Calculated properties

GGA-PBEsol gives BaCaZr₂O₆ (space group Imm2) a formation energy of -3.37 eV per atom. GGA-PBE gives AuCu₄ (space group R3̄m) an average volume per atom of 13.6 A^3/atom. PBE+D3(BJ) predicts that Ti3MoS7Se (space group P3m1) has a lattice constant a of 3.275 Å, a lattice parameter c of 23.67 Å, a mass density of 4.101 g/cc, a mean nearest-neighbor separation of 2.425 Å, a shortest bond length from S to its first coordination sphere of 2.383 Å and a longest S–X distance (X = first-shell neighbor) of 2.428 Å. revPBE predicts that Ni2AuSb (space group Fm-3m) has an average volume per atom of 15.2 A^3/atom. GGA-PBEsol predicts that GeSi₃C₃Sn (space group C2) (biaxially strained by +4.5% in the (001) plane) has an E(ε) − E(0) of 46.11 meV atom⁻¹ and a mean biaxial stress (tension positive) of 11.36 GPa. PET-MAD-S 1.6 (machine-learned potential) predicts that In2GaAlSb4 (space group Pmm2) has a minimum optical phonon frequency ω_min at the Γ point (imaginary modes negative) of 44.68 cm⁻¹. AM05 gives CaZrO₃ (space group P4mm) (remark: without LO-TO splitting) a maximum zone-center phonon frequency (no LO-TO splitting) of 591 cm⁻¹. mBJ predicts that Ba2ZrSnO6 (space group Fm-3m) has a CBM effective mass of 0.45 m₀. GGA-PBE predicts that PbGe (space group F-43m) has a calculated band-gap energy of 0.00 eV. r²SCAN predicts that HfTaTi2Si4 (space group Pmm2) has a formation energy of -0.42 eV per atom. GGA-PBE predicts that Al₅P₂As₃ (space group R3m) (remark: without LO-TO splitting) has a maximum zone-center phonon frequency (no LO-TO splitting) of 441 cm⁻¹. In experiments on HgS (P3121), the band gap is 2.0 eV (red form). GGA-PBE predicts that HgS (space group P6₃mc) (starting from P63mc structure 2) has a calculated band-gap energy of 0.00 eV. PBE+D3(BJ) predicts that HfReS₂Se₂ (space group P3m1) (biaxially strained by +3% in the (0001) plane) has an average volume per atom of 21.6 A^3/atom. GFN1-xTB (tight binding) gives TiSi₃C₄ (space group P4̄m2) (uniaxial [001] strain of +2.4%) an average volume per atom of 11.4 A^3/atom. GFN1-xTB (tight binding) gives LiAg₃Cl₄ (space group P4̄3m) (under biaxial strain of -3% in the (001) plane, other dimensions fixed) an E(ε) − E(0) of 11.52 meV atom⁻¹ and a mean biaxial stress (tension positive) of -2.680 GPa. r²SCAN predicts that BaSrZr₂O₆ (space group P4/mmm) (remark: doubtful) has a directionally averaged hole effective mass (harmonic mean) of 1.239 m₀. As measured, MgI2 (P-3m1) has a volume of 34.18 Å³/atom (150 K, diffraction). DFT-LDA predicts that MgI₂ (space group P4/mmm) has an average volume per atom of 48.6 A^3/atom. GGA-PBE gives SnSiGe₈C₂ (space group Cm) (biaxially strained by -1.6% in the (010) plane) a density of states within about 0.4 eV of the Fermi energy of 0.096 states/eV per atom. Stillinger-Weber (force field) gives Zn₃Hg₃Se₂Te₄ (space group P3m1) (remark: without LO-TO splitting) a maximum zone-center phonon frequency (no LO-TO splitting) of 305 cm⁻¹. When unstrained Ti2O3 (R-3c) is measured, a = 5.16, c = 13.57 Å and the density is 4.53 g/cm³ (298 K). GGA-PBE predicts that corundum-type Ti₂O₃ (uniaxial [112̄0] strain of +1%) has a lattice constant a of 5.104 Å, a lattice parameter c of 13.97 Å, a mass density of 4.514 g/cc, a mean nearest-neighbor separation of 2.023 Å, a shortest bond length from O to its first coordination sphere of 2.022 Å and a longest O–X distance (X = first-shell neighbor) of 2.083 Å. GGA-PBE gives MnGeO₄ (space group Cmmm) (biaxially strained by -1% in the (001) plane) a total magnetic moment per atom of 0.00 Bohr magnetons per atom. r²SCAN gives a two-dimensional crystal of TaSe₂ (uniaxial ε = -3% along the shortest lattice translation) a density of states within about 0.2 eV of the Fermi energy of 0.752 states/eV per atom. PET-MAD-S 1.6 (machine-learned potential) gives LuHg (space group Pm3̄m) (lattice parameters set to LuAu values) a compression modulus of 117 GPa. GGA-PBEsol gives PbHfO3 (space group I4/m) a mass density of 8.615 g/cc, a mean nearest-neighbor separation of 2.017 Å, a lattice constant a of 13.02 Å, a lattice parameter c of 3.944 Å and a minimum pair distance r_min around Pb sites of 2.222 Å. SevenNet-0 (machine-learned potential) gives Ta₈Nb₂C₅ (space group C2/m) a formation energy of -0.61 eV per atom. In the lab, Si3N4 (amorphous) at ambient pressure shows a band gap of 5.0 eV (298 K). r²SCAN gives β-Si₃N₄ (space group P6₃/m) (under 3 GPa pressure) a calculated band-gap energy of 5.03 eV. GGA-PBEsol predicts that Al₂TaNbO₈ (space group Cm) has a CBM effective mass of 1.44 m₀. LDA (VWN) predicts that TiNiSi₄ (space group F222) has a density of states within about 0.2 eV of the Fermi energy of 0.568 states/eV per atom. GGA-PBEsol predicts that AlGaV₂Se₈ (space group C2) (biaxially strained by -1.5% in the (001) plane) has a lattice constant a of 7.593 Å, a b-axis lattice constant of 10.00 Å, a lattice parameter c of 7.791 Å, a mass density of 4.660 g/cc, a mean nearest-neighbor separation of 2.297 Å and a shortest bond length from Se to its first coordination sphere of 2.274 Å. GGA-PBE gives Ru₈GeSi₇ (space group R3) a mass density of 8.320 g/cc, a mean nearest-neighbor separation of 2.404 Å, a lattice constant a of 6.710 Å, a lattice parameter c of 16.55 Å and an avg. NN distance at the Ru site (13 neighbors) of 2.721 Å. AM05 predicts that Cd₂SnGeO₆ (space group R3) has a CBM effective mass of 0.14 m₀. PBE+U gives Cs₂CaV₄O₁₂ (space group P4/mmm) a directionally averaged hole effective mass (harmonic mean) of 2.604 m₀.